Compound & Space group & Case & Theory & Remark & Result & measured \\
\hline
Hg$_2$BaSi$_2$Se$_7$ & Pc & - & r²SCAN & doubtful: it includes the strain energy of another functional's geometry & formation energy per atom -0.68 eV/atom & - \\
Sb2Se2Te & - & sheet & LDA & doubtful & VBM depth below vacuum 5.21 eV & - \\
Pd$_2$BaGe$_2$ & I4/mmm & at 8 GPa & r²SCAN & - & density of states within about 0.2 eV of the Fermi energy 0.681 states/eV per atom & - \\
1T-PtSe$_2$ & - & - & PBE+D3(BJ) & - & mean atomic volume 19.8 A^3/atom & volume = 20.18 Å³/atom (diffraction) \\
PtHfSe$_4$ & P2/m & (100) biaxial strain, ε = +1% & r²SCAN+D3(BJ) & - & a 6.012 Å; lattice constant b 3.779 Å; c-axis lattice parameter 6.256 Å; D$_{calc}$ 8.058 g/cc; average nearest-neighbor distance ⟨d$_{NN}$⟩ 2.570 Å; distance from hafnium to the closest atom in its first coordination shell 2.662 Å & - \\
RhCo6Ni5 & P3m1 & - & optB88-vdW & - & density of states within about 0.4 eV of the Fermi energy 1.233 states/eV per atom; spin polarisation near the Fermi level -55.24 %; max. atomic spin moment m$_s$ 1.652 Bohr magnetons & - \\
ZnCd$_2$Te$_3$ & Cm & uniaxial strain ∥ [001]: +1%, transverse dimensions constant & GGA-PBE & - & calculated energy gap 0.55 eV & - \\
CuBr & - & two-dimensional (2D) nanosheet, using the CuI cell parameters & GGA-PBEsol & - & average nearest-neighbor distance ⟨d$_{NN}$⟩ 2.418 Å; separation of the outermost nuclei along the surface normal 3.417 Å; ⟨d⟩ from the Br site to its 4 NNs 2.525 Å & - \\
PbSn4S5 & I4/mmm & - & r²SCAN & doubtful: it includes the strain energy of another functional's geometry & formation energy per atom -0.44 eV/atom & - \\
SiC & P6$_3$/mmc & - & GGA-PBE & - & lowest Γ-point phonon frequency excluding acoustic modes (imaginary reported as negative) 159.7 cm-1 & - \\
PbZnO$_2$ & P4mm & - & HSE06@PBE & - & calculated energy gap 2.98 eV & - \\
NaAsF4 & R-3m & - & HSE06@PBE & - & calculated energy gap 5.43 eV & - \\
FeNa$_2$S$_2$O$_6$ & C2/m & - & r²SCAN & - & max. atomic spin moment m$_s$ 3.650 Bohr magnetons & - \\
Bi$_2$Te$_2$S & - & two-dimensional (2D) nanosheet, uniaxially strained by +3.6% along a shortest lattice vector, transverse dimensions unchanged & HSE & - & CBM depth below vacuum 4.77 eV & - \\
hcp Ni & - & - & TPSS & - & density of states within about 0.2 eV of the Fermi energy 2.055 states/eV per atom; average electron speed at the Fermi level 1.948 10⁵ m/s; spin polarisation near the Fermi level -83.93 %; max. atomic spin moment m$_s$ 0.666 Bohr magnetons & Ni (fcc, Fm-3m): ordered moment = 0.6 μB (for Ni, 0 K, neutron diffraction) \\
PtMnSr$_2$O$_6$ & P4/mmm & - & PET-OMat-S (machine-learned potential) & - & Voigt–Reuss–Hill shear modulus 55.24 GPa; VRH Young's modulus 144.6 GPa; elastic stiffness c11 202.6 GPa; elastic stiffness c12 121.7 GPa; elastic stiffness c13 94.51 GPa; elastic stiffness c33 141.6 GPa & - \\
BaH$_2$ & Fm$\bar{3}$m & - & MACE-MPA-0+D3(BJ) (machine-learned potential) & - & formation energy per atom -0.58 eV/atom & BaH2 (Pnma): formation enthalpy = -40.8 kcal/mol, or -0.59 eV/atom (298 K) \\
Ni2MnHg & Fm-3m & - & GGA-PBE & without LO-TO splitting & highest phonon wavenumber at q = 0 (without LO–TO splitting) 211 cm-1 & - \\
ScInN2 & P4/mmm & - & GGA-PBEsol & without LO-TO splitting & highest phonon wavenumber at q = 0 (without LO–TO splitting) 510 cm-1 & - \\
ordered Sn$_{0.25}$Ge$_{0.125}$Si$_{0.625}$ & P3m1 & - & LDA & doubtful: it includes the strain energy of another functional's geometry & formation energy per atom 0.14 eV/atom & - \\
TiHfPb$_2$O$_6$ & P2$_1$/c & - & HSE & - & calculated energy gap 2.50 eV & - \\
BiNbLi$_2$O$_6$ & R3 & (0001) biaxial strain, ε = +1.2% & GGA-PBEsol & - & a 5.404 Å; c-axis lattice parameter 28.86 Å; D$_{calc}$ 5.619 g/cc; average nearest-neighbor distance ⟨d$_{NN}$⟩ 1.969 Å; distance from niobium to the closest atom in its first coordination shell 1.849 Å; maximum first-shell Nb–neighbour separation r$_{max}$ 1.877 Å & - \\
V$_2$Te$_3$ & R$\bar{3}$ & (0001) biaxial strain, ε = +2% & PET-OMat-S (machine-learned potential) & - & E(ε) − E(0) 4.450 meV/atom; average in-plane stress (σ$_{xx}$ + σ$_{yy}$)/2 (tensile > 0) 1.393 GPa & - \\
W5MoN6 & Imm2 & +4.5% biaxial strain in the (001) plane, other dimensions held & r²SCAN & - & average nearest-neighbor distance ⟨d$_{NN}$⟩ 2.172 Å; distance from molybdenum to the closest atom in its first coordination shell 2.330 Å; maximum first-shell Mo–neighbour separation r$_{max}$ 2.513 Å & - \\
Zn$_2$CaP$_2$ & P$\bar{3}$m1 & - & SCAN & - & electron band mass 0.33 mₑ & - \\
Sr$_2$KAsI$_2$ & P$\bar{6}$m2 & - & GGA-PBEsol & - & D$_{calc}$ 4.061 g/cc; average nearest-neighbor distance ⟨d$_{NN}$⟩ 3.281 Å; a 4.494 Å; c-axis lattice parameter 12.70 Å; ⟨d⟩ from the K site to its 6 NNs 3.462 Å & - \\
cubic HfSrO$_3$ & Pm$\bar{3}$m & - & LAK & - & calculated energy gap 4.53 eV & band gap = 6.1 eV (cubic perovskite) \\
ordered Hf$_{0.5}$Zr$_{0.5}$N & P$\bar{6}$m2 & - & GGA-PBE & - & density of states within about 0.4 eV of the Fermi energy 0.259 states/eV per atom & - \\
wurtzite GaAs & - & - & GGA-PBEsol & - & mean atomic volume 22.6 A^3/atom & GaAs (F-43m): volume = 22.59 Å³/atom (diffraction) \\
Rh2O3(II)-type In$_2$O$_3$ & - & - & r²SCAN & - & formation energy per atom -1.84 eV/atom & In2O3 (Ia-3): formation enthalpy = -923 kJ/mol \\
Sr3ZrTi2O9 & P4/mmm & +1.5% biaxial strain in the (001) plane & GGA-PBE & - & E(ε) − E(0) 5.769 meV/atom; average in-plane stress (σ$_{xx}$ + σ$_{yy}$)/2 (tensile > 0) 4.849 GPa & - \\
B2 ZnY & - & - & CHGNet 0.3.0 (machine-learned potential) & without LO-TO splitting & highest phonon wavenumber at q = 0 (without LO–TO splitting) 100 cm-1 & - \\